Task: estimate the GGA-PBEsol result for WMoO6 (space group P4cc) (+1.5% uniaxial strain along [001]) (remark: doubtful).
Answer: electron effective mass m* 0.25 m_0

Q: What does PBE+D3(BJ) give for HfS₂ (space group I-42d, #122)?
A: The crystal density is 4.942 g cm⁻³, the ⟨dNN⟩ is 2.395 Å, the a is 5.492 Å, the cell parameter along the c axis is 10.81 Å and the smallest separation between any hafnium atom and another atom is 2.395 Å.
Measurements on HfS2 (hexagonal, P-3m1) find a density of 6.03 g/cm³ (theoretical density).

Task: estimate the GGA-PBE result for 4H-SiC (space group P6₃mc, #186) (+2.4% biaxial strain in the (0001) plane).
Answer: static dielectric constant ε0 11
In experiments on unstrained SiC (4H, P63mc), the static permittivity is 9.66 (300 K).

Task: estimate the PBEsol+D3(BJ) result for CuIn₂GeO₆ (space group P-6m2, #187) (-1.5% biaxial strain in the (11-20) plane).
Answer: average DOS within approximately ±0.2 eV of the Fermi level 0.196 states/eV per atom

Q: What does r²SCAN give for TaNbC₂ (space group P-6m2, #187) (+1.6% biaxial strain in the (0001) plane)?
A: The average DOS within approximately ±0.2 eV of the Fermi level is 0.420 states/eV per atom, the avg. Fermi velocity vF is 6.489 10⁵ m/s, the strain-induced change in total energy is 11.48 meV per atom and the average in-plane stress (σxx + σyy)/2 (tensile > 0) is 8.406 GPa.

Q: What does GGA-PBE give for WMo₃Se₈ (space group Pmm2, #25) (+1.2% shear strain between [100] and [010])?
A: The theoretical minimum direct band gap is 1.058 eV.

Task: estimate the PBE+U result for Cu₂CoInF₇ (space group Imma, #74).
Answer: maximum local spin moment 2.800 μB

Q: What does PET-OMAD-S (machine-learned potential) give for MgZnTe₂ (space group R-3m, #166)?
A: The E_form is -0.5 eV/atom.

Task: estimate the PET-OMat-S (machine-learned potential) result for Al₂Ga₃N₅ (space group R3m, #160).
Answer: cell volume per atom 11 Å³/atom

Task: estimate the GGA-PBEsol result for YGaO₃ (space group C2/m, #12).
Answer: electron effective mass m* 0.40 m_0

Q: What does GGA-PBEsol give for a sheet of WSSe (-0.75% biaxial strain in its plane)?
A: The lowest optical phonon frequency at Γ (imaginary shown as negative) is 203.1 cm^-1.

Task: estimate the HSEsol result for Ga₂NP (space group P3m1, #156).
Answer: theoretical energy band gap 0.0 eV

Task: estimate the r²SCAN result for TaVRe (space group Imma, #74).
Answer: average DOS within approximately ±0.2 eV of the Fermi level 0.772 states/eV per atom

Q: What does AM05 give for 9R Li (+2% uniaxial strain along [0001], other dimensions held)?
A: The theoretical energy band gap is 0.0 eV.
Experiment gives unstrained Li (R-3m) a band gap of 0 eV (a metal, no gap).

Task: estimate the GGA-PBEsol result for MgTiNi₂Bi₂ (space group R3m, #160) (+1% biaxial strain in the (0001) plane).
Answer: strain-induced change in total energy 1.989 meV per atom and average in-plane stress (σxx + σyy)/2 (tensile > 0) 1.798 GPa

Q: What does SCAN give for TiC (space group P6₃mc, #186)?
A: The average DOS within approximately ±0.2 eV of the Fermi level is 0.104 states/eV per atom.

Task: estimate the r²SCAN result for TaNb2N3 (space group Cm) (-2.4% biaxial strain in the (001) plane).
Answer: a 7.515 Å, lattice constant b 2.878 Å, cell parameter along the c axis 5.941 Å, crystal density 10.79 g cm⁻³, ⟨dNN⟩ 2.176 Å and minimum distance from Nb to its nearest neighbors 2.173 Å

Task: estimate the HSE06@PBE result for SnGe3Si2N8 (space group Pm).
Answer: theoretical energy band gap 3.9 eV

Task: estimate the SCAN result for GeSn₇ (space group P-43m, #215) (-1.6% uniaxial strain along [110]).
Answer: average DOS within approximately ±0.2 eV of the Fermi level 0.078 states/eV per atom, strain-induced change in total energy 1.635 meV per atom and stress along the uniaxial loading direction (positive for tension) -1.025 GPa

Task: estimate the GGA-PBEsol result for Al₃Sb₂As (space group P3m1, #156).
Answer: cell volume per atom 27 Å³/atom

Task: estimate the GGA-PBE result for L10 FePd.
Answer: average DOS within approximately ±0.2 eV of the Fermi level 0.688 states/eV per atom, spin polarisation near the Fermi level -58.95 %, maximum local spin moment 2.933 μB and ΔE relative to the CuPt-type structure -73.89 meV per atom
In the lab, it shows an ordered moment of 3.01 μB (for Fe, extrapolated from room temperature to 0 K, by neutron diffraction).

Task: estimate the GGA-PBEsol result for Fe2GaP (space group P21).
Answer: cell volume per atom 11 Å³/atom

Q: What does SevenNet-0 (machine-learned potential) give for Nb2V2WMo (space group C2/m) (remark: without LO-TO splitting)?
A: The highest-frequency Γ mode without LO–TO splitting is 221 cm^-1.

Task: estimate the GGA-PBE result for Sr₃NbZr₂O₉ (space group P4/mmm, #123).
Answer: E_form -3.1 eV/atom

Task: estimate the PET-OMAD-S (machine-learned potential) result for B2 AlPd (space group Pm-3m, #221) (-1.6% uniaxial strain along [110]).
Answer: cell volume per atom 14 Å³/atom

Task: estimate the rev-vdW-DF2 result for Mo₄SeTe₇ (space group Pm, #6) (-0.8% biaxial strain in the (001) plane).
Answer: a 6.020 Å, lattice constant b 3.476 Å, cell parameter along the c axis 14.04 Å, crystal density 7.665 g cm⁻³, ⟨dNN⟩ 2.680 Å and minimum distance from Se to its nearest neighbors 2.550 Å

Q: What does LAK give for WTi4C5 (space group R-3m) (-2.25% biaxial strain in the (0001) plane)?
A: The theoretical energy band gap is 0.0 eV.

Q: What does GGA-PBEsol give for CdHgZn₂Te₄ (space group I-4, #82)?
A: The hole effective mass (harmonic mean over directions) is 0.106 m_0.

Q: What does GGA-PBE give for Sc2AlN3 (space group I4/mmm)?
A: The cell volume per atom is 11 Å³/atom.

Q: What does HSE06@PBE give for trigonal Se (space group P3₂21, #154) (at 6 GPa)?
A: The theoretical minimum direct band gap is 0.752 eV.
As measured, Se (P3221) at ambient pressure has a smallest direct gap of 1.95 eV (at an unstated temperature).

Q: What does SevenNet-0 (machine-learned potential) give for CaZnFe₄O₈ (space group R3m, #160)?
A: The lowest optical phonon frequency at Γ (imaginary shown as negative) is 102.2 cm^-1.

Task: estimate the GGA-PBEsol result for B-Nb₂O₅ (space group C2/c, #15) (-1% uniaxial strain along [100]).
Answer: strain-induced change in total energy 0.885 meV per atom and stress along the uniaxial loading direction (positive for tension) -2.260 GPa